compound; space group; case; functional; lowest optical phonon frequency at Γ (imaginary shown as negative) [cm^-1]; average high-frequency dielectric constant; static refractive index n(0) averaged over directions; experimental value
cubic barium lithium fluoride; Pm-3m; shear strain of +1.5% between the [110] and [001] directions; PBEsol; 122.8; 2.683; 1.638; unstrained LiBaF3 (Pm-3m): refractive index = 1.544 (powder, at 589 nm, grain immersion)